Calculated properties

LaFI2 (P63/mmc) by HSE06+D3 → calculated band gap 3.77 eV
monoclinic Rb₂CAs₂ (C2/m, #12) by r2SCAN50 → calculated band gap 4.00 eV
rhombohedral SrNiF₆ (R3̄m, #166), at 8 GPa by HLE17 → calculated band gap 1.82 eV
orthorhombic Ni₂Si (Pmmn, #59) by HSE06 hybrid DFT → calculated band gap 0.00 eV; vs measured: Ni2Si (Pnma): band gap = 0 eV (metallic, no gap)
trigonal ScSnIO₆ (P312, #149) by HISS → calculated band gap 3.31 eV
Sr2AlTaO6 (R-3) by vdW-DF3-opt2 → calculated band gap 3.69 eV
monoclinic Sc₆BiSb₂S₃ (C2/m, #12) by GGA-PBEsol → calculated band gap 0.00 eV
α-PbO (P4/nmm, #129), (110) in-plane biaxial strain of +3% by DFT-LDA → calculated band gap 1.40 eV; vs measured: unstrained PbO (P4/nmm): band gap = 1.94 eV (300 K, optical absorption)
Ag4TeS7 (P1) by sX-LDA → calculated band gap 1.96 eV
rhombohedral ordered In₀.₇₅Ga₀.₂₅Se₀.₅S₀.₅ (R3m, #160), uniaxial [112̄0] strain of +3%, laterally clamped by r2SCAN+rVV10 → calculated band gap 0.84 eV
orthorhombic Pd₃Au (Cmmm, #65) by TM → calculated band gap 0.00 eV
delafossite YCuO₂ (R3̄m, #166), uniaxial [112̄0] strain of +2%, laterally clamped by DFT-LDA → calculated band gap 2.63 eV; vs measured: unstrained YCuO2 (phase not stated): optical gap = 3.5 eV
orthorhombic ordered PtSi₀.₅Ge₀.₅ (Pmc2₁, #26) by AM05 → calculated band gap 0.00 eV
Al3B2P3As2 (R3m), +1.5% biaxial strain in the (0001) plane by GGA-PBEsol → calculated band gap 0.47 eV
orthorhombic ordered Ba₀.₅Sr₀.₂₅Ca₀.₂₅Se (Cmmm, #65) by evGW@r2SCAN → calculated band gap 3.74 eV
hexagonal Ca₃Mg₃Ga₂ (P6̄2m, #189) by PBEsol+D3 → calculated band gap 0.00 eV
LN-type ZnSnO₃, ε_[11̄00] = +4.5%, uniaxial by DFT-LDA → calculated band gap 1.20 eV; vs measured: unstrained ZnSnO3 (R3c): band gap = 3.4 eV
monoclinic Li₂TeIBr₅ (Cm, #8) by MN15 → calculated band gap 4.14 eV
trigonal Zn₂TiO₄ (P3̄m1, #164) by evGW0@r2SCAN → calculated band gap 5.03 eV; vs measured: Zn2TiO4 (cubic inverse spinel, Fd-3m): optical gap = 3.56 eV (direct Tauc plot, phase assigned within multiphase powder, diffuse reflectance Tauc plot)
Cu2ZnSnS4 (I-4), -1.2% biaxial strain in the (001) plane by revPBE0 → calculated band gap 2.06 eV
h-BN, uniaxial [11̄00] strain of +1.5%, laterally clamped by TASK → calculated band gap 5.72 eV; vs measured: unstrained BN (hexagonal, P63/mmc): band gap = 6.4 eV (approximate)
tetragonal ordered ZnS₀.₇₅Se₀.₂₅ (P4̄m2, #115), at 16 GPa by HSE06 hybrid DFT → calculated band gap 3.59 eV
orthorhombic ordered Cd₀.₂₅Hg₀.₇₅S₀.₂₅Te₀.₇₅ (Amm2, #38) by AM05 → calculated band gap 0.00 eV
rhombohedral ordered Cd₀.₈Mg₀.₂S₀.₈Se₀.₂ (R3m, #160) by PBEsol+D3 → calculated band gap 1.03 eV
monoclinic FeCr₂S₄ (C2/m, #12) by DFT-LDA → calculated band gap 0.00 eV
SrTaN2 (R-3m), on the lattice of CaTaN2 by SG4 → calculated band gap 0.00 eV
cubic Rb₃OI (Pm3̄m, #221) by N12 → calculated band gap 0.59 eV
cubic HfPdZn₂ (F4̄3m, #216) by HSE12 → calculated band gap 0.00 eV
tetragonal KMgSb (P4/nmm, #129) by DFT-LDA → calculated band gap 1.29 eV
RbCl2F (P4/mmm) by HSE06 hybrid DFT → calculated band gap 3.93 eV
cubic HgTe (F4̄3m, #216), at 1 GPa by r2SCAN-L → calculated band gap 0.00 eV; vs measured: HgTe (F-43m) at ambient pressure: band gap = 0.0 eV (300 K)
Li2MgZnAs2 (P-4m2) by HSE06 hybrid DFT → calculated band gap 1.83 eV